At the DFT (PBEsol) level, a Ga-for-Ge substitution (site 1 of 3) in monoclinic SnGe₃C₄ (space group Pm) (1/12 substitution) (remark: doubtful: it includes the strain energy of another functional's geometry) shows a substitution energy of -0.35 eV. According to DFT (PBEsol), the (11-20) surface of In2Ga2As3Sb (space group R3m) (4.2 Å film) has an electron affinity (EA) of 3.74 eV. According to DFT (PBEsol), cubic TaC (space group F4̄3m) has a V/N of 13.8 A^3/atom. As measured, TaC (Fm-3m) has a volume of 11.04 Å³/atom (diffraction). At the r2SCAN+D3(BJ) level, a sheet of MoSSe (space group Cm) (1 layer) shows a computed energy band gap of 1.69 eV. Experimentally, MoSSe (Janus 1H monolayer, P3m1) has an optical gap of 1.75 eV (monolayer, 77 K, photoluminescence). According to DFT (PBE), the (110) surface of zinc-blende AlAs (space group F-43m) (10.1 Å film) has a surface formation energy of 0.72 J/m². At the DFT (PBE) level, a neutral vacancy on the Cr sublattice in trigonal CrLiAsBr (space group P3m1) (supercell of 36 atoms) shows a mean outward relaxation of the nearest neighbours around the defect of 0.020 Å and a maximum host-atom displacement of 0.156 Å. According to DFT-LDA, tetragonal Mn₂LaGe₂ (space group I4/mmm) has a total magnetic moment per atom of 0.72 μB/atom. When it is measured, the saturation moment per atom is 0.6 μB (ThCr2Si2 type, powder, 4.2 K, at 20 kOe, Faraday method). At the DFT (PBE) level, the (11-20) surface of Fe2SeTe (space group P-6m2) (8.0 Å film) shows a surface formation energy of 0.42 J/m².